TaAlSeS3 in C2/m; SevenNet-0 (machine-learned potential) (remark: doubtful: it includes the strain energy of another functional's geometry); energy of formation: -0.9 eV per atom
Ca2IrZn6 intermetallic in P-3m1, (0001) facet, 11.9 Å thick film; OFR2 (remark: doubtful); density of states within about 0.2 eV of the Fermi level: 0.453 states/eV per atom
TiCo3Al2 intermetallic in P4/mmm, (110) facet, 4.1 Å thick film; r²SCAN; density of states within about 0.2 eV of the Fermi level: 0.790 states/eV per atom; spin polarisation near the Fermi level: -14.89 %; largest spin moment on one atom: 1.126 μB
FeCo4Ga3 intermetallic in P4/mmm; r²SCAN; density of states within about 0.4 eV of the Fermi level: 0.383 states/eV per atom; largest spin moment on one atom: 3.055 μB
SrLa3Rh8 intermetallic in R3m, neutral Rh vacancy (site 4 of 4), calculated in a cell of 36 atoms; HSE06; density of states within about 0.4 eV of the Fermi level: 0.480 states/eV per atom
W3Ir intermetallic in Pm-3n; OFR2; volume: 15 Å³ per atom
barium nickel oxide (BaNi4O8) in R-3m, Si-for-O substitution (site 1 of 2), 1 in every 16 substituted; r²SCAN (remark: doubtful); net spin moment of the cell: 10 μB
BiF3 in Pnma; r2SCAN+D3(BJ)-ATM (remark: doubtful: it relaxed to a cell whose proportions differ from the given one's by over 8%); computed widest gap near the Fermi level: 5.378 eV; computed gap between filled and empty levels: 5.378 eV
Ga3AlAs2Sb2 in Cm; PBEsol; volume: 26 Å³ per atom
Y6As3TeS2 in C2/m, neutral S vacancy, supercell size: 36 atoms, reference: pure elements; r²SCAN; defect formation energy: 4.9 eV
Sr2AgBi intermetallic in Fm-3m; MACE-MPA-0 (machine-learned potential) (remark: without LO-TO splitting); top optical phonon: 100 cm⁻¹
Sr2YTaO6 in P21/c; PBE0; computed widest gap near the Fermi level: 6.279 eV; computed gap between filled and empty levels: 6.279 eV [lab value: optical gap = 4.7 eV (at room temperature, from the onset of optical absorption)]